DFT results

| Compound | Space group | Case | measured | Method | Remark | Result |
|---|---|---|---|---|---|---|
| ordered In0.125Ga0.875Te0.375Se0.625 | P3m1 | P_Se (site 3 of 5), 1 in 15 | - | r2SCAN+D3(BJ) | - | calculated widest gap in the density of states around E_F 0.329 eV; calculated ε(lowest unoccupied) − ε(highest occupied) 0.000 eV |
| cinnabar-type mercury(II) selenide | - | - | HgSe (F-43m): band gap 0.0 eV (zero-gap material) | rVV10 | - | calculated widest gap in the density of states around E_F 0.621 eV; calculated ε(lowest unoccupied) − ε(highest occupied) 0.621 eV |
| GeHfN2O | Cm | - | - | DD-r2SCANH | - | calculated widest gap in the density of states around E_F 4.584 eV; calculated ε(lowest unoccupied) − ε(highest occupied) 4.584 eV |
| Ca4MgTe5 | R-3m | - | - | TM | - | calculated widest gap in the density of states around E_F 1.587 eV; calculated ε(lowest unoccupied) − ε(highest occupied) 1.587 eV |
| SnGe5Se5Te | P3m1 | - | - | r2SCAN | - | calculated widest gap in the density of states around E_F 0.339 eV; calculated ε(lowest unoccupied) − ε(highest occupied) 0.339 eV |
| CaGeO5Ti | C2/c | Ta_Ti, 1 in 4 | - | HSE06 | - | calculated widest gap in the density of states around E_F 3.671 eV; calculated ε(lowest unoccupied) − ε(highest occupied) 0.872 eV; net spin magnetization integrated over the cell 1 μ_B; largest atomic spin magnetic moment 0.536 μ_B |
| AlCl6Rh | - | freestanding sheet | - | HSE06 | - | calculated widest gap in the density of states around E_F 3.728 eV; calculated ε(lowest unoccupied) − ε(highest occupied) 3.728 eV |
| beta-platinic oxide | - | Ge_Pt, 1 in 8 | PtO2 (P-3m1): band gap 1.8 eV (nanostructure, quoted from Jin et al.) | DD-RSH-CAM | - | calculated widest gap in the density of states around E_F 2.168 eV; calculated ε(lowest unoccupied) − ε(highest occupied) 2.168 eV |
| AgInO4Pt | Imma | Ge_In, 1 in 4 | - | r2SCAN | - | calculated widest gap in the density of states around E_F 0.970 eV; calculated ε(lowest unoccupied) − ε(highest occupied) 0.000 eV |
| ordered Sr0.5Ca0.5SnTe2 | P2/m | - | - | HSE06 | - | calculated widest gap in the density of states around E_F 1.598 eV; calculated ε(lowest unoccupied) − ε(highest occupied) 1.598 eV |
| 4H-SnS2 | P63mc | Se substituting for Sn, 12.5% Se | undoped SnS2 (4-layer polytype, P63mc): band gap 2.22 eV (optical absorption) | HSE06+D3 | - | calculated widest gap in the density of states around E_F 1.753 eV; calculated ε(lowest unoccupied) − ε(highest occupied) 1.753 eV |
| BaCuK2N6O12 | Fmmm | - | - | HISS | - | calculated widest gap in the density of states around E_F 3.667 eV; calculated ε(lowest unoccupied) − ε(highest occupied) 3.667 eV; largest atomic spin magnetic moment 0.720 μ_B |
| ordered W0.75Mo0.25S0.5Te1.5 | Pmm2 | - | - | optB88-vdW | - | calculated widest gap in the density of states around E_F 0.349 eV; calculated ε(lowest unoccupied) − ε(highest occupied) 0.349 eV |
| CaAsSe3 | P1 | Sr substituting for Ca (next to 7 Se), 16.7% Sr | - | RS-DDH | - | calculated widest gap in the density of states around E_F 1.958 eV; calculated ε(lowest unoccupied) − ε(highest occupied) 1.958 eV |
| ordered Cd0.75Hg0.25S0.5Se0.5 | R3m | Li_Hg, 1 in 4 | - | TASK | - | calculated widest gap in the density of states around E_F 1.850 eV; calculated ε(lowest unoccupied) − ε(highest occupied) 0.000 eV |
| AlIO6Ra | P312 | neutral Al_i, 27-atom cell | - | SCAN | doubtful: the cell's symmetry or starting geometry may have kept it from a lower structure | calculated widest gap in the density of states around E_F 1.151 eV; calculated ε(lowest unoccupied) − ε(highest occupied) 0.000 eV |
| ordered In0.5Ga0.125Al0.375N | Pm | Sc_In (site 2 of 4), 1 in 8 | - | r2SCAN+rVV10 | - | calculated widest gap in the density of states around E_F 1.557 eV; calculated ε(lowest unoccupied) − ε(highest occupied) 1.557 eV |
| CdZn7SeTe7 | P1 | - | - | LC-ωPBE | - | calculated widest gap in the density of states around E_F 6.263 eV; calculated ε(lowest unoccupied) − ε(highest occupied) 6.263 eV |
| BrCl2Cs4H | P2/m | neutral Vac_Cs (next to 2 Br, 3 Cl and 1 H), 32-atom cell | - | HSE06 | - | calculated widest gap in the density of states around E_F 4.142 eV; calculated ε(lowest unoccupied) − ε(highest occupied) 0.036 eV; net spin magnetization integrated over the cell 1 μ_B; largest atomic spin magnetic moment 0.425 μ_B |
| ZnTe | F-43m | Mo substituting for Zn, 1 in 16 | undoped ZnTe (sphalerite, F-43m): band gap 2.25 eV (at Γ) | PBEsol | - | calculated widest gap in the density of states around E_F 0.978 eV; calculated ε(lowest unoccupied) − ε(highest occupied) 0.451 eV |
| calcium magnesium nitride | P-3m1 | P_N, 1 in 18 | undoped CaMg2N2 (trigonal P-3m1): band gap 3.2 eV (powder, 300 K, diffuse reflectance) | PBEsol | - | calculated widest gap in the density of states around E_F 1.873 eV; calculated ε(lowest unoccupied) − ε(highest occupied) 1.873 eV |
| Ag2SeSrTe | P3m1 | neutral Vac_Sr, 30-atom cell | - | HSE06 | - | calculated widest gap in the density of states around E_F 1.144 eV; calculated ε(lowest unoccupied) − ε(highest occupied) 0.000 eV |
| trirutile magnesium ditantalate | - | - | optical gap 4.28 eV (at an unstated temperature, from the absorption edge in transmission, on a single crystal) | PBEsol0 | - | calculated widest gap in the density of states around E_F 5.119 eV; calculated ε(lowest unoccupied) − ε(highest occupied) 5.119 eV |
| H4I2O2Sr | C2/m | Se_I, 1 in 6 | - | HISS | - | calculated widest gap in the density of states around E_F 2.744 eV; calculated ε(lowest unoccupied) − ε(highest occupied) 2.481 eV; net spin magnetization integrated over the cell 1 μ_B; largest atomic spin magnetic moment 0.639 μ_B |
| Au2BaS4Sn | I222 | - | - | PBEsol | - | calculated widest gap in the density of states around E_F 0.624 eV; calculated ε(lowest unoccupied) − ε(highest occupied) 0.624 eV |
| Mg6S5Se | C2/m | As_S (site 2 of 3), 1 in 20 | - | HSE06 | - | calculated widest gap in the density of states around E_F 1.781 eV; calculated ε(lowest unoccupied) − ε(highest occupied) 0.762 eV; net spin magnetization integrated over the cell 1 μ_B; largest atomic spin magnetic moment 0.431 μ_B |
| barium nickel trioxide | P63mc | Co_Ni, 1 in 6 | - | DD-RSH-CAM | - | calculated widest gap in the density of states around E_F 1.265 eV; calculated ε(lowest unoccupied) − ε(highest occupied) 1.162 eV; net spin magnetization integrated over the cell 1 μ_B; largest atomic spin magnetic moment 1.164 μ_B |
| InS2Sc | R-3m | - | - | PBEsol | - | calculated widest gap in the density of states around E_F 0.229 eV; calculated ε(lowest unoccupied) − ε(highest occupied) 0.229 eV |
| chalcopyrite BCuS2 | - | As_B, 1 in 10 | undoped BCuS2 (I-42d): band gap 3.61 eV (powder, UV-Vis diffuse reflectance) | HSE06 | - | calculated widest gap in the density of states around E_F 1.762 eV; calculated ε(lowest unoccupied) − ε(highest occupied) 1.762 eV |
| thortveitite-type indium pyrosilicate | - | Se_In, 1 in 6 | - | r2SCAN+rVV10 | - | calculated widest gap in the density of states around E_F 1.191 eV; calculated ε(lowest unoccupied) − ε(highest occupied) 1.141 eV |
| ordered In0.5Al0.5Sb | R3m | neutral In_Al (site 1 of 2), 32-atom cell | - | HSE06 | - | calculated widest gap in the density of states around E_F 1.024 eV; calculated ε(lowest unoccupied) − ε(highest occupied) 1.024 eV |
| Cd6SSe4Te | P1 | - | - | optB86b-vdW | - | calculated widest gap in the density of states around E_F 0.464 eV; calculated ε(lowest unoccupied) − ε(highest occupied) 0.464 eV |